With r²SCAN, we obtain for orthorhombic SrCa2BiN3 (space group Imm2, #44) a total magnetic moment per atom of 0.00 μB/atom. With r²SCAN+U, we obtain for II-Ni4Nb2O9 a ΔH_f of -2.07 eV atom⁻¹. Calculations on L12 Co3Pt with r²SCAN yield a modulus of rigidity of 100 GPa and an E-modulus of 259 GPa. Calculations on rhombohedral BiGeTe3 (space group R-3, #148) with r²SCAN+rVV10 yield an average volume per atom of 33.9 Å³/atom. Calculations on Co6AlGe (space group P4/mmm) with r²SCAN yield a largest atom-resolved magnetic moment of 1.98 μB, a μ_0M_s of 1.18 T, a Fermi-level spin polarization magnitude of 15 % and an energy change from FM to the most stable non-FM ordering of 150 meV per magnetic atom. Calculations on monoclinic CuCd3O4 (space group Pm, #6) with r²SCAN+U (remark: the magnetic order is undecided) yield a largest atom-resolved magnetic moment of 0.69 μB, a μ_0M_s of 0.10 T and an energy change from FM to the most stable non-FM ordering of 0.0 meV per magnetic atom. With r²SCAN, we obtain for orthorhombic WGe2 (space group Pnma, #62) an average volume per atom of 15.7 Å³/atom. With r²SCAN+U+rVV10, we obtain for monoclinic Bi2CoO5 (space group P2_1, #4) a calculated energy band gap of 0.99 eV. With r²SCAN+rVV10, we obtain for rhombohedral Ca3Pm3TlGeN2 (space group R-3m, #166) a modulus of rigidity of 58.1 GPa and an E-modulus of 138 GPa. Calculations on Ti2RuO6 (space group Pmn21) with r²SCAN+U yield a modulus of rigidity of 111 GPa and an E-modulus of 290 GPa. Calculations on triclinic LaGa2P3 (space group P-1, #2) (no spin) with r²SCAN+rVV10 yield an average volume per atom of 21.5 Å³/atom. With r²SCAN, we obtain for triclinic NaSr3Nb6W3Te3O36 (space group P1, #1) a largest atom-resolved magnetic moment of 0.19 μB, a μ_0M_s of 0.02 T and a Fermi-level spin polarization magnitude of 49 %. Calculations on monoclinic BiTa2S7 (space group P2_1/m, #11) with r²SCAN+rVV10 yield a density ρ of 6.27 g/cm3, an E_compound − E_competing phases of 62 meV/atom, a crystal binding energy relative to isolated atoms of 4.89 eV atom⁻¹ and a Fermi-level density of states of 0.15 per eV per atom. With r²SCAN with independent particles and HSE06's gap, at long wavelengths, we obtain for tetragonal CaLa2Te4 (space group I-42d, #122) (gap: HSE06, wavelength: 589, thickness: 500) a long-wavelength refractive index (IPA) of 3.03 and a static birefringence Δn (IPA) of 0.031. With r²SCAN with spin-orbit coupling, self-consistent, we obtain for tetragonal MnCuAs a self-consistent r2SCAN magnetocrystalline anisotropy constant K of -0.44 MJ/m³ and a self-consistent r2SCAN magnetic anisotropy energy per magnetic atom of -0.125 meV. With r²SCAN, we obtain for monoclinic EuPtTiTe5 (space group P2_1/m, #11) (remark: the magnetic order is undecided) a largest atom-resolved magnetic moment of 6.81 μB, a μ_0M_s of 0.35 T, a Fermi-level spin polarization magnitude of 57 % and an energy change from FM to the most stable non-FM ordering of 0.0 meV per magnetic atom. Calculations on rhombohedral CoAuSe2 (space group R-3m, #166) (no spin) with r²SCAN+rVV10 yield an average volume per atom of 19.4 Å³/atom. With r²SCAN+rVV10, we obtain for rhombohedral TiSe2 (space group R3m, #160) an average volume per atom of 22.1 Å³/atom. In experiments on TiSe2 (P-3m1), the volume is 21.80 Å³/atom (diffraction). With r²SCAN+rVV10, we obtain for cubic Th3As4 (space group I-43d, #220) a bulk modulus K of 105 GPa. With r²SCAN, we obtain for monoclinic Cu3In (space group C2/m, #12) (no spin) a density ρ of 8.60 g/cm3, a crystal binding energy relative to isolated atoms of 3.53 eV atom⁻¹ and a Fermi-level density of states of 0.302 per eV per atom. With HSE06, we obtain for trigonal K2ZrCl3F3 (space group P-3, #147) a calculated direct gap E_g^dir of 6.08 eV and a calculated E_g (with SOC) of 6.03 eV. Calculations on monoclinic ScSnSbS5 (space group P2_1/m, #11) with r²SCAN+rVV10 yield a density ρ of 3.74 g/cm3, an E_compound − E_competing phases of 73 meV/atom, a crystal binding energy relative to isolated atoms of 4.15 eV atom⁻¹ and a Fermi-level density of states of 0.13 per eV per atom. Calculations on YGe3N5 (space group Pna21) with r²SCAN yield a density ρ of 5.45 g/cm3, an E_compound − E_competing phases of 107 meV/atom and a crystal binding energy relative to isolated atoms of 4.87 eV atom⁻¹. With r²SCAN+U, we obtain for orthorhombic Sr3MgO4 (space group Pnnm, #58) a density ρ of 4.68 g/cm3. Calculations on triclinic CoHfSnO6 (space group P-1, #2) with r²SCAN+U+rVV10 yield a density ρ of 7.24 g/cm3 and an E_compound − E_competing phases of 101 meV/atom. With r²SCAN, we obtain for rhombohedral V2Cr2Si (space group R-3m, #166) a total magnetic moment per atom of 0.00 μB/atom. Calculations on triclinic MgSO3·5H2O (space group P-1, #2) with r²SCAN+rVV10 yield a ΔH_f of -1.32 eV atom⁻¹. With r²SCAN, we obtain for rhombohedral BaPbZr2O6 (space group R3, #146) a total magnetic moment per atom of 0.00 μB/atom. Calculations on monoclinic Li2Cu2O3 (space group P2_1/m, #11) with r²SCAN yield a largest atom-resolved magnetic moment of 0.59 μB and a μ_0M_s of 0.00 T. Calculations on tetragonal YB2C2 (space group P4/mbm, #127) with r²SCAN yield a total magnetic moment per atom of 0.00 μB/atom. Calculations on tetragonal HfMnNiZn2Ge4 (space group P4/nmm, #129) with r²SCAN yield a total magnetic moment per atom of 0.00 μB/atom. With r²SCAN, we obtain for tetragonal CdFe2S4 (space group I-4, #82) a density ρ of 3.70 g/cm3 and a crystal binding energy relative to isolated atoms of 3.76 eV atom⁻¹.